With PET-OMat-S (machine-learned potential), we obtain for rock-salt NbC ((001) biaxial strain, ε = +0.75%) a volume per atom of 11.6 Å³/atom. Experiment gives unstrained NbC (Fm-3m) a volume of 11.16 Å³/atom (diffraction). Calculations on Sc2Ge2Se5 in P-3m1 with rev-vdW-DF2 yield a theoretical E<sub>g</sub>^dir of 0.808 eV.